Computed values

With DFT (PBE), we obtain for TmPd2In (space group Fm-3m) a bulk modulus of 109 GPa.
With r²SCAN+rVV10, we obtain for TlHgSbTe3 (space group Cmc21) a formation energy of -0.20 eV/atom.
Calculations on fluorite-type strontium dichloride (space group Fm$\bar{3}$m) with diffusion Monte Carlo on cohesion (with LDA's fixed nodes, against r²SCAN+rVV10) yield a correction by diffusion Monte Carlo to the cohesive energy of -0.10 eV per atom.
With DFT (r2SCAN), we obtain for ScZrGe$_{2}$ (space group Amm2) a volume of 18.9 Å³/atom.
Calculations on Hg$_{2}$CdZnSe$_{4}$ (space group I$\bar{4}$2m) with r²SCAN+rVV10 yield a bulk modulus of 57 GPa.
With DFT (r2SCAN), we obtain for Li3Mn2CAs2 (space group C2/m) a largest atomic moment of 4.01 μB, a magnetisation of 0.00 T and a lead of parallel spins over the best other order of -445 meV per magnetic atom.
Calculations on A-site-ordered perovskite YCu$_{3}$Fe$_{4}$O$_{12}$ with r²SCAN+U yield a volume of 10.0 Å³/atom. Experiment gives it a volume of 9.76 Å³/atom (300 K, diffraction).
With DFT (r2SCAN), we obtain for CeRh$_{6}$Sb (space group Fm$\bar{3}$m) a volume of 15.7 Å³/atom.